DFT results

Calculations on MgZn2-type Os₂Sm(101̄1) (half a plane of Os termination above SmOs) with r²SCAN yield a displacement of surface osmium atoms away from the middle of the slab of -0.35 Å.
Calculations on a Zn_In-W_In pair in c-In₂O₃ with HSE06 (remark: the host may rearrange around Zn_In(+1)) yield an E_b (isolated defects minus complex) for Fermi level at the host's own trapped hole's level of 0.27 eV.
With r2SCAN+rVV10 with HSE06 band edges, we obtain for interstitial H in BaTe3 [P-421m] (in the growth that favours it most) (remark: further charges may be stable) an E_form at the VBM (q = +1) of 0.90 eV, an E_form at the VBM (q = 0) of 1.86 eV and an E_form at the VBM (q = -1) of 2.73 eV.
With r2SCAN+rVV10 with HSE06 band edges, we obtain for Te on Cd's site in HgCdTe2 [P3m1] (in the growth that favours it most) (remark: further charges may be stable) a formation energy with the Fermi level at midgap of 1.25 eV.
With r2SCAN with HSE06 band edges, we obtain for Sn_In in GaInZn₃O₆ [R3m] a (+1/0) CTL above the VBM of 2.77 eV and a (+1/0) CTL below the CBM of 0.03 eV.
Calculations on Ga₂Sc(011) [Imma] (Ga termination above ScGa) with r²SCAN yield a mean in-plane tensile surface stress of 0.9 N/m.
With r²SCAN, we obtain for MnTa₅(100) [P4/mmm] (half a plane of Ta termination above Ta₂Mn) a work function of 3.45 eV.
With r²SCAN, we obtain for Co₂B [I4/mcm] a Co magnetic moment of 1.43 Bohr magnetons and a B magnetic moment of -0.07 Bohr magnetons. In experiments on it, the ordered moment is 0.8 μB (tetragonal CuAl2-type, for Co).
Calculations on ZnRh₂LaSi(001) [P4/nmm] (2 Zn termination above Rh and, on the other side, Rh termination above La) with r²SCAN yield an averaged surface energy E_surf of 1.32 J m-2 and a mean direction-averaged surface stress (tensile positive) of 1.2 N/m.
With RPA+ on r2SCAN's orbitals, we obtain for migration of the Ni interstitial in HfO₂ (polar orthorhombic, q=+2, unpaired electrons: 2) (remark: this method missed its lab check) a migration energy along the [0 0 1] direction of 2.27 eV.
With HSE06, we obtain for ZnSr₂SbN(101̄) [P2₁/m] (Sb termination above Sr, from the bulk band edges) an ionization potential (IP) of 3.69 eV.
Calculations on Ga₄Sr₃(011) [Immm] (Sr termination above Sr and Ga) with r²SCAN yield a work function of 2.46 eV.
Calculations on a Tb dopant on a Cu site in copper vanadium selenide [No. 215] with r2SCAN with HSE06 band edges yield a number of unpaired electrons outside 4f shells in charge state +2 of 0.00, a number of unpaired electrons outside 4f shells in charge state +1 of 1, a number of unpaired electrons outside 4f shells in charge state 0 of 2 and a number of unpaired electrons outside 4f shells in charge state -1 of 3.
With r2SCAN+rVV10, we obtain for Na₂N₂H₁₈B₁₂(0001) [P3̄m1] (3 H termination above N and 3 H) a displacement of surface hydrogen atoms away from the middle of the slab of -0.06 Å.
Calculations on a La_Hf-La_Hf pair in ordered Hf₀.₅Zr₀.₅O₂ [Pc] (ordered alloy structure) with HSE06 (remark: the host may rearrange around La_Hf–La_Hf(+2); La_Hf–La_Hf can rearrange into a lower defect; the host may rearrange around La_Hf(+1)) yield an E_b (isolated defects minus complex) for La_Hf⁺¹ + La_Hf⁺¹ ⇌ (La_Hf-La_Hf)⁺² of 0.41 eV.
With r2SCAN with HSE06 band edges, we obtain for Cu_Ba in CuBaSeF [P4/nmm] a (0/-1) CTL above the VBM of 0.10 eV, a (0/-1) CTL below the CBM of 2.45 eV, a (-1/-2) CTL above the VBM of 1.52 eV, a (-1/-2) CTL below the CBM of 1.02 eV, a (-2/-3) CTL above the VBM of 1.63 eV and a (-2/-3) CTL below the CBM of 0.92 eV.
With r2SCAN with HSE06 band edges, we obtain for V_Zr in Sr₆CaZrB₆O₁₈ [R3̄] (Δμ at the growth limit of lowest defect ΔH_f) an E_form at the VBM (q = 0) of 5.85 eV, an E_form at the VBM (q = -3) of 10.35 eV and an E_form at the VBM (q = -4) of 13.06 eV.
Calculations on MgCu₂SiSe₄(105) [I4̄2m] (Cu termination above Se and Mg, from the bulk band edges) with r²SCAN yield an ionization potential (IP) of 5.04 eV.
With r²SCAN, we obtain for a substitutionally disordered alloy of BaZr₀.₇₆₂Sn₀.₂₃₈O₃ [Pm3̄m] an atomic volume of 14.7 A^3/atom.
With HSE06, we obtain for a Sn_Ga-Sn_Ga pair in GaAs (remark: shallow levels aren't counted) an only stable charge state of 2 e.
With r2SCAN with HSE06 band edges, we obtain for F on S's site in stannite Cu2CdSnS4 [I-42m] (in the growth that favours it most) an E_form at the VBM (q = +1) of 0.49 eV, an E_form at the VBM (q = 0) of 1.49 eV and an E_form at the VBM (q = -1) of 2.17 eV.
Calculations on S_As in LaAs₂ [P2₁/c] (4e position (0.46, 0.15, 0.67), grown under conditions most conducive to this defect) with r2SCAN+rVV10 with HSE06 band edges (remark: further charges may be stable) yield an E_form at the VBM (q = +1) of 1.06 eV and an E_form at the VBM (q = -1) of 1.18 eV.
Calculations on YTeO3(NO3) [Cmce] with r2SCAN+rVV10 yield an exfoliation energy normalised by in-plane area of 20.2 meV/Å^2, an exfoliation energy per atom of 38 meV atom⁻¹ and a monolayer IP of 7.03 eV.
With r2SCAN+rVV10 with HSE06 band edges, we obtain for Hᵢ in alpha-Bi₂Mg₃ [P3̄m1] (Δμ at the growth limit of lowest defect ΔH_f) an E_form at the VBM (q = +1) of 1.63 eV, an E_form at the VBM (q = 0) of 1.63 eV and an E_form at the VBM (q = -1) of 1.63 eV.